First-principles data

We ran SevenNet-l3i5 (machine-learned potential) on Na3Co3GeO8 (P2/m) and found that its Voigt–Reuss–Hill shear modulus is 43.72 GPa, its Young's modulus E in the Hill approximation is 115.8 GPa, its Poisson's ratio (Hill) is 0.324, its longitudinal wave velocity of the polycrystalline aggregate is 5.980 km s⁻¹, its polycrystalline transverse sound velocity is 3.050 km s⁻¹ and its Debye temperature from elastic constants is 464.4 K. We ran MACE-MPA-0 (machine-learned potential) on HfZrIrP (Pm) and found that its Voigt–Reuss–Hill shear modulus is 67.54 GPa and its Young's modulus E in the Hill approximation is 178.0 GPa. We ran PET-OMat-S (machine-learned potential) on CeLaFe2Pb2 (P4mm) and found that its Voigt–Reuss–Hill shear modulus is 17.94 GPa, its Young's modulus E in the Hill approximation is 47.81 GPa, its elastic stiffness c11 is 98.30 GPa, its elastic stiffness c12 is 18.79 GPa, its elastic stiffness c13 is 24.95 GPa and its elastic stiffness c33 is 94.48 GPa. When cubic BaZrO3 (Pm-3m) is calculated with rigid-ion Morse (force field), the Voigt–Reuss–Hill shear modulus is 104.3 GPa, the Young's modulus E in the Hill approximation is 262.3 GPa, the elastic stiffness c11 is 375.9 GPa, the elastic stiffness c12 is 82.82 GPa, the elastic stiffness c44 is 82.80 GPa and the Poisson's ratio (Hill) is 0.258. Experiment gives BaZrO3 (Pm-3m) a shear modulus of 103 GPa, a Young's modulus of 243 GPa and a Poisson's ratio of 0.237 (polycrystal, 96% dense, 298 K).